DFT results

In2AlAs2Sb (Imm2) by GGA-PBEsol → atomic volume 28.4 A^3/atom
Ti3Cu2Al2 intermetallic (I4mm, no. 107), -4.5% biaxial strain in the (001) plane, other dimensions held by MACE-MPA-0 (machine-learned potential) → energy relative to the unstrained structure 56.90 meV per atom, ⟨σ∥⟩ (tension positive) -15.25 GPa
Pt4SSe4Te3 (P3m1, no. 156) by GGA-PBE (remark: doubtful: the average over energy may be far from the value at the Fermi level itself, and can even change the other way) → DOS within ~0.4 eV of EF 0.317 states/eV per atom
YNbO4 (yttrium niobium oxide) (Cmmm, no. 65) by GGA-PBEsol → atomic volume 13.1 A^3/atom [lab value: YNbO4 (C2/c): volume 12.22 Å³/atom (diffraction)]
Cr2IBr5, freestanding sheet by r2SCAN+rVV10 → highest spin moment of any atom 2.825 μ_B
BiCl3 (bismuth chloride) (C2/m, no. 12) by HSE06@PBE → calculated Eg 4.02 eV
ZnAl2O4 spinel, -2.4% uniaxial strain along [001], other dimensions held by GGA-PBEsol → calculated direct band gap 4.031 eV
MgGeN2 (P3m1, no. 156), +3% biaxial strain in the (0001) plane, other dimensions held by GGA-PBEsol → lowest ω_opt(Γ) (< 0 if imaginary) 164.4 1/cm
face-centered cubic Au, +1.5% biaxial strain in the (001) plane by r²SCAN → calculated Eg 0.00 eV [lab value: unstrained Au (Fm-3m): band gap 0 eV (a metal, no gap)]
Li2SnN2 (P-3m1), +1.5% uniaxial strain along [0001], other dimensions held by GW (G0W0 from LDA) → calculated direct band gap 3.204 eV
Li2BiSbO6 (R3) by MACE-MPA-0 (machine-learned potential) → lowest ω_opt(Γ) (< 0 if imaginary) 103.2 1/cm
Ta2Nb4AsP5 (Imm2), +1.5% biaxial strain in the (001) plane by PET-OMAD-S (machine-learned potential) → energy relative to the unstrained structure 7.346 meV per atom, ⟨σ∥⟩ (tension positive) 4.881 GPa
Mg2AsH (P4/mmm) by GGA-PBEsol → bulk elastic modulus 62 GPa
NaIn2 intermetallic (I4/mmm, no. 139) by GGA-PBEsol (remark: without LO-TO splitting) → highest phonon wavenumber at q = 0 (without LO–TO splitting) 151 1/cm
NaCuHg intermetallic (P-6m2, no. 187) by RPBE (remark: doubtful: it relaxed to a cell whose proportions differ from the given one's by over 8%) → lowest ω_opt(Γ) (< 0 if imaginary) 63.40 1/cm
Sn4SSe3 (Pm, no. 6) by rev-vdW-DF2 → calculated density 5.786 g/cm3, average nearest-neighbor distance 2.737 Å, cell parameter a 4.420 Å, unit-cell edge length b 4.161 Å, lattice parameter c 11.61 Å, cell angle beta (conventional cell) 90.00 degrees
CaAl2TiO6 (calcium aluminum titanium oxide) (R32, no. 155) by GGA-PBEsol (remark: doubtful: it includes the strain energy of another functional's geometry) → ΔEf -2.93 eV per atom
Mg3ZnO4 (magnesium zinc oxide) (P4/mmm, no. 123), -4.5% uniaxial strain along [001], other dimensions held by PET-OMAD-S (machine-learned potential) → energy relative to the unstrained structure 20.93 meV per atom, uniaxial tensile stress (negative in compression) -17.01 GPa
NaLi4VO4 (sodium lithium vanadium oxide) (Pmmn, no. 59) by PBE+U → highest spin moment of any atom 1.850 μ_B
rock salt AgF (Fm-3m, no. 225) by AM05 (remark: doubtful) → DOS within ~0.2 eV of EF 0.192 states/eV per atom
As4Se3S3, freestanding sheet, +2% uniaxial strain along a shortest lattice vector, other dimensions held by GGA-PBE → effective mass of electrons 1.09 m₀
Sr3PbTi2O9 (strontium lead titanium oxide) (P-3m1, no. 164) by MACE-MPA-0 (machine-learned potential) (remark: without LO-TO splitting) → highest phonon wavenumber at q = 0 (without LO–TO splitting) 762 1/cm
TiSiC2 (P3m1, no. 156), at 3 GPa by GGA-PBEsol → effective mass of electrons 0.90 m₀
δ-Ni2Al3 by MACE-MPA-0 (machine-learned potential) → ΔEf -0.61 eV per atom [lab value: formation enthalpy -67.5 kcal/mol (298 K)]